CaSi, (100) surface slab, about 11 Å thick by PBEsol => work function Φ 3.54 eV
β-Ge3N4 (P63/m), (0001) surface, 6.2 Å film by PBEsol => ionization potential (IP) 6.23 eV
Mo2S3Se (Pmn21, orthorhombic) by HSE06 => theoretical width of the largest electronic gap close to EF 1.298 eV, theoretical energy gap between occupied and unoccupied states 1.298 eV; vs measured: Mo2S3Se (alloy, P63/mmc): optical gap 1.79 eV (1 layer, photoluminescence)
PtNiSi2 (Pmn21, orthorhombic), (100) surface, 3.5 Å film by LDA => specific surface energy 2.14 J/m²
MnPdSi (P-62m, hexagonal) by MACE-MPA-0 (machine-learned potential) => B0 132 GPa
Mg6SbAs3 (Cm), neutral Mg vacancy (site 6 of 6), 30-atom cell by r2SCAN => average outward movement of the atoms coordinating the defect site 0.061 Å, largest host-atom relaxation distance 0.491 Å
TlGaSSe, two-dimensional crystal by PBE => a-axis lattice constant 3.893 Å, thickness excluding van der Waals radii 5.106 Å
HfGeTe4 (Cmc21, orthorhombic) by rev-vdW-DF2 => ΔHf -0.46 eV/atom
MoTe4Br (P-1, triclinic), two-dimensional crystal, 1 layer by LDA => hole effective mass (harmonic mean over directions) 0.630 m_0
In2TaVO8 (Amm2, orthorhombic) by r2SCAN (remark: doubtful) => hole effective mass (harmonic mean over directions) 1.832 m_0
Al6P5N (P31m, trigonal), neutral H interstitial defect (H_{i}), 36-atom cell, from the pure elements by PBEsol (remark: doubtful: it includes the strain energy of another functional's geometry) => energy of formation 1.53 eV
Mg2PtAg (P4/mmm, tetragonal), neutral Mg vacancy (VMg), 32-atom cell by PBEsol => mean density of states in a window of roughly ±0.4 eV centred on EF 0.320 states/eV per atom
TiVO4 (Cmmm, orthorhombic) by r2SCAN => theoretical band gap Eg 0.00 eV
Ti2GaAl (Pmmm, orthorhombic), neutral Ga vacancy (VGa), 32-atom cell by r2SCAN+SOC => mean density of states in a window of roughly ±0.4 eV centred on EF 0.776 states/eV per atom
Sc2SeTe2 (P-6m2) by PET-OMat-S (machine-learned potential) (remark: without LO-TO splitting) => highest Γ-point phonon frequency 296 cm^-1
AlBN2 (Pmc21, orthorhombic) by PBE => average volume per atom 8.2 Å^3/atom
MnZnCl4 (C2/m, monoclinic), two-dimensional crystal, 2 layers by rVV10 => effective mass of electrons 0.90 m_0
K2Ga3 (I4/mmm, tetragonal), neutral K vacancy (VK) (16-fold site), 30-atom cell, K-rich by r2SCAN => energy of formation 0.72 eV
Ag, (001) surface, 12.2 Å film by rVV10 (remark: doubtful: it includes the strain energy of another functional's geometry) => specific surface energy 1.04 J/m²; vs measured: Ag (Fm-3m): mean surface energy 1.14 J/m²
TiTaSi4 (F222, orthorhombic) by PBE => average volume per atom 14.4 Å^3/atom
Mg3Zn2O5 (R-3m, rhombohedral), neutral Mg vacancy (VMg) (site 2 of 2), 40-atom cell by PBEsol (remark: doubtful: the moment doesn't fit the electron count, so bands are partly filled on this k-mesh) => net spin magnetic moment per cell 1.656 μ_B, largest local spin magnetic moment μ_spin 0.152 μ_B
MoNiSi (F-43m, cubic), (110) surface, 3.9 Å film by PBEsol => specific surface energy 1.96 J/m²
GaInO3 (R32, rhombohedral), neutral Ga-on-In antisite (GaIn), 40-atom cell by mBJ => theoretical width of the largest electronic gap close to EF 3.614 eV, theoretical energy gap between occupied and unoccupied states 3.614 eV; vs measured: undoped GaInO3 (β-Ga2O3 type, C2/m): band gap 3.3 eV (approximate)
Ge5Si3 (P3m1), neutral Kr interstitial, 32-atom cell, Si-rich by PBEsol => energy of formation 4.76 eV
Ge3Sn2SiN8 (Pm, monoclinic) by MACE-MPA-0 (machine-learned potential) => average volume per atom 13.7 Å^3/atom
InSe (R3m, rhombohedral) by PBE+D3(BJ) => average volume per atom 29.0 Å^3/atom
CdZnTe2 (P3m1, trigonal), (11-20) surface, 9.0 Å film by PBE => electron affinity 3.67 eV
V3S4 (P63/m, hexagonal), (0001) surface, 4.8 Å film by vdW-DF (remark: doubtful: it includes the strain energy of another functional's geometry) => specific surface energy 0.89 J/m²
MoVSSe3 (P3m1, trigonal), under -1% of biaxial strain in the (0001) plane by LDA => mean density of states in a window of roughly ±0.4 eV centred on EF 0.461 states/eV per atom, largest local spin magnetic moment μ_spin 0.001 μ_B, spin polarization near the Fermi level -14.21 %
CoFe (Pm-3m, cubic) by PBEsol (remark: doubtful) => mean density of states in a window of roughly ±0.4 eV centred on EF 0.740 states/eV per atom, spin polarization near the Fermi level -56.90 %
wurtzite ZnTe, (10-10) surface, 15.1 Å film by PW91 (remark: doubtful: it includes the strain energy of another functional's geometry) => specific surface energy 0.22 J/m²; vs measured: ZnTe (F-43m): surface energy 0.56 J/m² ((110) face, fracture energy, fracture experiments)
ScAlN2 (P4/mmm), (110) surface, 6.5 Å film by PBEsol (remark: doubtful: it includes the strain energy of another functional's geometry) => specific surface energy 1.22 J/m²